Calculated properties

Compound; Symmetry; Case; Functional; Result; observed
perovskite-type RbNbO₃; Amm2; -; PBEsol; "a-axis lattice constant 3.985 angstrom; unit cell dimension b 5.793 angstrom; c 5.820 angstrom; ρ 5.595 g/cm^3; distance from O to its farthest first-shell neighbor 2.005 angstrom"; a = 3.994, b = 5.822, c = 5.865 Å (orthorhombic perovskite, single crystal, 293 K, single-crystal XRD, on the paper's own axes)
monoclinic ordered GaP₀.₂₅As₀.₇₅; Pm; under an applied pressure of 0.5 GPa; PBEsol; "a-axis lattice constant 6.494 angstrom; unit cell dimension b 3.941 angstrom; c 6.823 angstrom; ρ 5.084 g/cm^3; ⟨dNN⟩ 2.398 angstrom; distance from arsenic to the closest atom in its first coordination shell 2.424 angstrom"; -